NbOFBr2 (C2)
functional: HSE06+D3(BJ)
volume: 22.6 Å³/atom

ordered Ta0.5Nb0.5W0.5Mo0.5 (#139)
functional: LDA
remark: doubtful: it includes the strain energy of another functional's geometry
formation energy: -0.10 eV/atom

AuCrS2 (R-3m), -2% biaxial strain in the (10-10) plane
functional: PET-OMat-S (machine-learned potential)
highest zone-centre vibration of the computed cell: 439.6 cm⁻¹
energy relative to the unstrained cell: 10.67 meV/atom
mean in-plane stress, positive in tension: -4.457 GPa

27R-SiC
functional: r2SCAN
remark: without LO-TO splitting
highest zone-center phonon frequency: 963 cm-1
measured: SiC (3-layer polytype, F-43m): highest zone-centre phonon = 795 cm⁻¹ (Raman)

CaPtGe (#44), external pressure of 1.5 GPa
functional: HSEsol
volume: 19.0 Å³/atom
measured: CaPtGe (Pnma) at ambient pressure: volume = 19.59 Å³/atom (diffraction)

ScCo2In (#225)
functional: SevenNet-l3i5 (machine-learned potential)
remark: without LO-TO splitting
highest zone-center phonon frequency: 184 cm-1

In3AlNSb3 (#38)
functional: r2SCAN
density of states within about 0.2 eV of the Fermi level: 0.209 states/eV per atom

β-Sn (I41/amd), -1.2% uniaxial strain along [100]
functional: PBEsol
remark: doubtful
energy relative to the unstrained cell: -0.901 meV/atom

B3P2Sb (#156), -0.75% biaxial strain parallel to (0001)
functional: AM05
energy relative to the unstrained cell: 1.782 meV/atom
mean in-plane stress, positive in tension: -2.759 GPa

ordered LaIn0.5Al0.5 (#123)
functional: v2-sregTM
computed band gap: 0.00 eV

YRhH6 (#166)
functional: PBEsol
computed band gap: 0.88 eV

Ba3SiO (Imma)
functional: r2SCAN
remark: doubtful: the gap is so narrow that the bands may be inverted
mean electron effective mass: 0.19 m_e

TiS (#194), -2.4% biaxial strain parallel to (10-10)
functional: MACE-MPA-0 (machine-learned potential)
volume: 14.5 Å³/atom
measured: unstrained TiS (P63/mmc): volume = 15.18 Å³/atom (diffraction)

NbRuNiAl (#119), external pressure of 2 GPa
functional: HSE03+SOC
volume: 13.8 Å³/atom

4Hb-TaS2 (#194), -1.5% biaxial strain parallel to (11-20)
functional: HSE03
computed band gap: 0.00 eV

Li3Sc3Ag3Al2Ga (#44), +0.5% biaxial strain parallel to (001)
functional: PET-MAD-S 1.6 (machine-learned potential)
remark: without LO-TO splitting
highest zone-center phonon frequency: 387 cm-1